## trigonal ordered AlP₀.₅As₀.₅ in #156, applied [1-100]–[0001] shear of +1.2%
GGA-PBE results
hole effective mass (harmonic mean over directions): 0.336 m₀

## CdI₂, freestanding sheet
HSE06 hybrid DFT results
computed direct band gap: 3.740 eV

## orthorhombic ordered Ge₀.₂₅Si₀.₇₅O₂ in #71, uniaxial [010] strain of -4.5%, laterally clamped
GGA-PBEsol results
remark: doubtful
total energy per atom referenced to zero strain: 34.99 meV atom⁻¹

## monoclinic OsCoSb₄ in #10, under biaxial strain of +1% in the (001) plane
SevenNet-l3i5 (machine-learned potential) results
total energy per atom referenced to zero strain: 1.687 meV atom⁻¹
half-trace of the in-plane stress tensor (compression negative): 1.244 GPa

## CdHgO2 in P4/mmm, +2.25% uniaxial strain along [100]
SevenNet-l3i5 (machine-learned potential) results
volume per atom: 14.4 A^3/atom
experiment: unstrained CdHgO2 (C2/m): volume = 15.04 Å³/atom (diffraction)

## cubic RuSi₂ in #225
PET-OMat-S (machine-learned potential) results
remark: without LO-TO splitting
top zone-centre optical mode: 290 1/cm

## rhombohedral Si₅P₆O₂₅ in #148, under biaxial strain of +3.6% in the (0001) plane
PET-OMat-S (machine-learned potential) results
volume per atom: 13.0 A^3/atom

## monoclinic LiTiV₂O₆ in #8, under biaxial strain of -0.8% in the (100) plane
GGA-PBEsol results
distance from titanium to the furthest atom in its first coordination sphere: 2.066 Å
lattice strain perpendicular to the (100) planes: 0.696 %

## Hf2N2S in P63/mmc
PET-OMAD-S (machine-learned potential) results
formation enthalpy: -1.90 eV/atom

## hexagonal K₂Zn₃N₂Te in #191
DFT-LDA results
electron effective mass m*: 0.19 m₀

## monoclinic Hf₃ScTi₄Si₈ in #6
PET-OMat-S (machine-learned potential) results
lowest zone-centre optic mode frequency (negative when imaginary): 95.82 1/cm

## Heusler MnRh₂Ge in #225
GGA-PBE results
volume per atom: 14.0 A^3/atom

## SrRuO3 in P4/mmm
WC results
net spin moment: 0.00 Bohr magnetons per atom
experiment: SrRuO3 (perovskite): saturation moment per atom = 0.32 μB (approximate, ground state)

## CdBr₂, freestanding sheet
GGA-PBEsol results
electron affinity: 3.89 eV

## rock-salt SiC in Fm-3m
revTPSS results
DOS within ~0.2 eV of E_F: 0.124 states/eV per atom
energy difference ΔE with respect to the zincblende phase: 628.9 meV atom⁻¹

## trigonal PtNiAl₃ in #156, -0.8% axial strain in the [1-100] direction
GGA-PBE results
volume per atom: 15.1 A^3/atom

## rhombohedral ordered Cd₀.₅Hg₀.₅S₀.₅Se₀.₅ in #160, +0.8% axial strain in the [0001] direction
Stillinger-Weber (force field) results
remark: without LO-TO splitting
top zone-centre optical mode: 343 1/cm

## monoclinic Y₂Sc₃N₅ in #12, -0.8% axial strain in the [100] direction
GGA-PBEsol results
total energy per atom referenced to zero strain: 0.910 meV atom⁻¹
axial stress under uniaxial loading (tensile positive): -2.757 GPa

## trigonal ordered Mg₀.₂₅Cd₀.₅Zn₀.₂₅S in #156, +2% axial strain in the [1-100] direction
GGA-PBEsol results
volume per atom: 22.9 A^3/atom

## rhombohedral AgCu₃Ni₂Sn₂ in #160, at 10 GPa
PET-OMat-S (machine-learned potential) results
volume per atom: 13.7 A^3/atom

## triclinic SrGe₂O₅ in #2
r2SCAN meta-GGA results
volumetric mass density: 5.402 g/cm³
mean nearest-neighbour distance: 1.867 Å
unit cell dimension a: 5.569 Å
unit-cell parameter b: 5.645 Å
lattice parameter c: 6.950 Å
average distance from the Sr site to its 6 nearest neighbors: 2.527 Å

## Heusler FeCo₂Ge in #225
GGA-PBE results
net spin moment: 1.38 Bohr magnetons per atom
experiment: saturation moment per atom = 1.498 μB (polycrystal, saturation magnetization)

## LiTaO3 in Pnma
GGA-PBE results
remark: doubtful: it includes the strain energy of another functional's geometry
total energy with respect to the Cmcm structure: -35.50 meV atom⁻¹

## CoFe in Pm-3m
SCAN results
net spin moment: 2.40 Bohr magnetons per atom
experiment: saturation moment per atom = 2.35 μB (CuZn type, 0 K, ordered state)